Simulation summary

Task: estimate the r2SCAN+rVV10 result for an atomically thin sheet of Sn3SSe5 (Cm) (2 layers) (remark: doubtful).
Answer: electron affinity 5.23 eV

Q: What does PBEsol give for Ni3PdGe2Si2 (Pm)?
A: The heat of formation is -0.47 eV atom⁻¹.

Task: estimate the PBE+D3(BJ) result for CsAuO (I4/mmm).
Answer: atomic volume 26.8 Å3/atom
As measured, CsAuO (I4/mmm) has a volume of 26.54 Å³/atom (diffraction).

Q: What does PET-OMAD-S (machine-learned potential) give for Ta (Im-3m)?
A: The arithmetic mean of the Voigt and Reuss shear moduli is 25.75 GPa, the VRH Young's modulus is 73.69 GPa, the elastic stiffness coefficient c11 is 205.3 GPa, the elastic stiffness coefficient c12 is 163.4 GPa and the elastic stiffness coefficient c44 is 29.54 GPa.
Measurements on Ta (Im-3m) find a shear modulus of 68.8 GPa (polycrystal, ultrasonic interferometry with X-ray diffraction to 12 GPa), a Young's modulus of 185.7 GPa (isotropic), a C11 of 264 GPa (bcc, single crystal), a C12 of 160 GPa (bcc, single crystal) and a C44 of 82.5 GPa (single crystal, 293 K, adiabatic).